Simulation summary

formula & symmetry & system & method & remark & volume [Å^3/atom] & experimental value \\
\hline
Al3GaS6 & R3 & +1.5% uniaxial strain along [0001] & WC & - & 18 & - \\
beta-silicon carbide & - & - & DFT-r2SCAN & - & 10 & volume 10.35 Å³/atom (diffraction) \\
Ga$_{3}$B$_{3}$N$_{4}$P$_{2}$ & P3m1, trigonal & at a pressure of 6 GPa & r2SCAN+rVV10 & - & 11 & - \\
Cd4SeS3 & P-43m & - & DFT-PBEsol & - & 26 & - \\
In$_{4}$AsN$_{3}$ & P-43m, cubic & - & DFT-PBEsol & - & 18 & - \\
α-sodium molybdate & - & - & PET-OMat-S (machine-learned potential) & - & 14 & volume 13.50 Å³/atom (298 K, diffraction) \\
body-centered cubic silver & - & - & PW91 & - & 18 & Ag (Fm-3m): volume 16.87 Å³/atom (diffraction) \\
Cr & Im-3m & - & DFT-r2SCAN & doubtful & 11 & volume 11.99 Å³/atom (diffraction) \\
ZnSiN$_{2}$ (zinc silicon nitride) & R3m, rhombohedral & - & PET-OMat-S (machine-learned potential) & - & 11 & - \\
TiO$_{2}$ (titanium dioxide) & P3$_{2}$21, trigonal & +0.8% (0001) biaxial strain & DFT-PBE & - & 20 & unstrained TiO2 (P42/mnm): volume 10.40 Å³/atom (diffraction) \\
Sr2HfPbO6 & P4/mmm & at 6 GPa & DFT (LDA) & - & 14 & - \\
TiTaMoAl & F-43m, cubic & - & DFT-PBE & - & 16 & - \\
BaPbTi$_{2}$O$_{6}$ & Pm, monoclinic & -1.5% (001) biaxial strain & DFT-PBEsol & - & 12 & - \\
ZrNbO$_{4}$ & P-4m2, tetragonal & - & DFT-PBE & - & 11 & - \\
SnCdO$_{2}$ & P4mm, tetragonal & - & DFT (LDA) & - & 16 & - \\
ZrTi$_{4}$N$_{5}$ & Immm, orthorhombic & -1% (001) biaxial strain & PET-OMAD-S (machine-learned potential) & - & 10 & - \\